| Formula | Space group | System | Method | Result | experimental value |
|---|---|---|---|---|---|
| MoNiAs2 | No. 194 | - | MACE-MPA-0 (machine-learned potential) | modulus of rigidity (Hill average) 77.00 GPa; polycrystalline Young's modulus (Hill) 200.7 GPa; elastic stiffness constant C11 231.9 GPa; elastic stiffness constant C12 105.1 GPa; elastic stiffness constant C13 145.2 GPa; elastic stiffness constant C33 311.1 GPa | - |
| WZ GaAs | - | - | PBEsol | modulus of rigidity (Hill average) 42.78 GPa; polycrystalline Young's modulus (Hill) 106.6 GPa; elastic stiffness constant C11 132.9 GPa; elastic stiffness constant C12 45.25 GPa; elastic stiffness constant C13 29.14 GPa; elastic stiffness constant C33 155.1 GPa | GaAs (F-43m): shear modulus = 46.6 GPa, Young's modulus = 118 GPa |
| Au5Ag5Pt2 | No. 47 | superlattice period 1 + 1 | PET-MAD-S 1.6 (machine-learned potential) | modulus of rigidity (Hill average) 30.06 GPa; polycrystalline Young's modulus (Hill) 83.16 GPa; Hill-averaged Poisson ratio 0.383; polycrystalline P-wave velocity 3.204 km s⁻¹; S-wave velocity of the polycrystalline material 1.395 km s⁻¹; Debye temperature (elastic) 181.9 K | - |
| Ba2Sr2AgAuO4F2 | Cm | 2 + 2 superlattice | PBEsol | modulus of rigidity (Hill average) 12.26 GPa; polycrystalline Young's modulus (Hill) 33.98 GPa; highest zone-center phonon frequency of the computed cell 591.6 cm-1; Hill-averaged Poisson ratio 0.386; polycrystalline P-wave velocity 3.363 km s⁻¹; S-wave velocity of the polycrystalline material 1.450 km s⁻¹ | - |